First-principles data

DFT (PBEsol) gives PbSbO2Cl [Cmcm] a V/N of 18.4 Å³/atom. In experiments on it, the volume is 18.69 Å³/atom (diffraction).
r2SCAN+D3(BJ)-ATM gives GaSn2CuO4 [C2/m] a V/N of 13.8 Å³/atom.
DFT (PBEsol) predicts that Sc5AgSeS7 [R3m] has a V/N of 21.8 Å³/atom.
PBEsol+D3(BJ) gives CdK4P2 [R-3m] a V/N of 32.9 Å³/atom.
HSE06 hybrid DFT gives AgScCs2F6 [Fm-3m] a V/N of 18.7 Å³/atom.
r2SCAN meta-GGA gives W2Rh3Zn [P4/mmm] a V/N of 14.2 Å³/atom.
DFT (PBEsol) predicts that Cu2NiTi [P21/m] has a V/N of 12.2 Å³/atom.
PET-OMat-S (machine-learned potential) predicts that ordered GaP0.5As0.25Sb0.25 [Cm] has a V/N of 23.8 Å³/atom.
MACE-MPA-0+D3(BJ) (machine-learned potential) gives GaInTi6Se [F-43m] a V/N of 17.6 Å³/atom.
PET-OMAD-S+D3(BJ) (machine-learned potential) predicts that RbK2Br3 [P1] has a V/N of 34.6 Å³/atom.
DFT (PBEsol) gives GaAs [Cmc21] a V/N of 22.6 Å³/atom. Experimentally, GaAs (F-43m) has a volume of 22.59 Å³/atom (diffraction).
r2SCAN meta-GGA predicts that PtCoZr4 [I422] has a V/N of 19.3 Å³/atom.
r2SCAN meta-GGA predicts that Sr4O2TeSe [Amm2] has a V/N of 27.1 Å³/atom.
r2SCAN+rVV10 gives Ti5O [C2/c] a V/N of 14.8 Å³/atom.
DFT (PBEsol) predicts that CoNbB2 [Pnma] has a V/N of 9.4 Å³/atom. Measurements on it find a volume of 9.72 Å³/atom (diffraction).
r2SCAN meta-GGA predicts that MgIn3Sn2 [Cmmm] has a V/N of 25.5 Å³/atom.